As measured, Nb3Ge (Pm-3n) has a volume of 17.25 Å³/atom (diffraction). Within revTPSS, A15 Nb3Ge is found to have a volume of 16.7 Å3/atom. Experiment gives Cu2CdSnSe4 (I-42m) a volume of 24.26 Å³/atom (diffraction). Within revPBE+D3, stannite-type Cu2CdSnSe4 is found to have a volume of 23.9 Å3/atom. In the lab, La10OSe14 (I41/acd) shows a volume of 26.70 Å³/atom (293 K, diffraction). Within BLYP, La10OSe14 in I41/acd is found to have a volume of 28.9 Å3/atom. XA-type Fe2CoSi was studied in revPBE, where its volume equals 11.2 Å3/atom.